Simulation summary

## yttrium gold silicide (YAuSi) in P6̄m2, hexagonal
AM05 results
atomic volume: 19.6 Å^3/atom
measured: YAuSi (P63mc): volume = 20.03 Å³/atom (diffraction)

## ZnVN2 in R-3m
DFT-PBEsol results
atomic volume: 9.1 Å^3/atom

## In4NAs3 in Amm2
r²SCAN+D3(BJ) results
atomic volume: 24.5 Å^3/atom

## intermetallic MgYAuGa in F4̄3m, cubic, uniaxial strain ε = +1% along [110]
DFT-HSE06 results
atomic volume: 20.6 Å^3/atom

## potassium lithium palladium fluoride (KLiPdF₆) in P312, trigonal
SevenNet-0 (machine-learned potential) results
atomic volume: 15.7 Å^3/atom

## Hf2GaSb3 in P-4m2, at 3 GPa
DFT-r2SCAN results
atomic volume: 21.5 Å^3/atom

## intermetallic WCu₄Al in Cmmm, orthorhombic
DFT-PBEsol results
atomic volume: 12.6 Å^3/atom

## Ga₄AlN₂P₃ in R3m, rhombohedral
PET-MAD-S 1.6 (machine-learned potential) results
atomic volume: 16.5 Å^3/atom

## indium aluminum arsenide (In₃AlAs₄) in Pmm2, orthorhombic
r²SCANh results
atomic volume: 26.7 Å^3/atom

## NbSi₅C₆ in P3m1, trigonal
DFT-HSE06 results
atomic volume: 10.9 Å^3/atom

## InSiS₃ in P3̄1m, trigonal
HSE06+D3 results
atomic volume: 22.3 Å^3/atom

## intermetallic BaSrLi₄ in Immm, orthorhombic
DFT-r2SCAN results
atomic volume: 36.7 Å^3/atom

## NbV2Au3 in P4/mmm
MACE-MPA-0 (machine-learned potential) results
atomic volume: 16.5 Å^3/atom

## Ga₃Al₂P₂Sb₃ in R3m, rhombohedral
DFT-r2SCAN results
atomic volume: 25.3 Å^3/atom

## BaSrCa2O4 in Cmmm
PBEsol+D3(BJ) results
atomic volume: 16.0 Å^3/atom

## lanthanum chromium cobalt oxide (La₂CrCoO₆) in R3̄, rhombohedral
MACE-MPA-0 (machine-learned potential) results
atomic volume: 12.1 Å^3/atom

## SnSi₅C₆ in P3m1, trigonal, -1.6% biaxial strain parallel to (0001)
DFT-r2SCAN results
atomic volume: 10.9 Å^3/atom

## intermetallic Ta₂CoAl₃ in R3̄m, rhombohedral, uniaxial strain ε = -0.5% along [112̄0]
EAM (force field) results
remark: doubtful: it relaxed to a cell whose proportions differ from the given one's by over 8%
atomic volume: 16.0 Å^3/atom

## gallium monosulfide in R3m, rhombohedral, +3% biaxial strain parallel to (0001)
r²SCAN+D3(BJ) results
atomic volume: 22.3 Å^3/atom
measured: unstrained GaS (P63/mmc): volume = 21.57 Å³/atom (diffraction)

## silver monoiodide in Cmme, orthorhombic
HSE06+D3(BJ) results
atomic volume: 33.0 Å^3/atom
measured: AgI (P6mm): volume = 34.45 Å³/atom (diffraction)

## intermetallic Lu₂NiZn in Amm2, orthorhombic
r²SCAN+rVV10 results
atomic volume: 19.6 Å^3/atom

## titanium tantalum tungsten nitride (TiTa₂W₃N₆) in P3m1, trigonal
PET-OMat-S (machine-learned potential) results
atomic volume: 10.5 Å^3/atom

## AlB₂N₃ in P4̄m2, tetragonal, at a pressure of 1.5 GPa
DFT-r2SCAN results
atomic volume: 7.2 Å^3/atom

## Pt3Mg in Pm-3m
r²SCAN+rVV10 results
atomic volume: 15.1 Å^3/atom
measured: Pt3Mg (P4/mmm): volume = 14.00 Å³/atom (diffraction)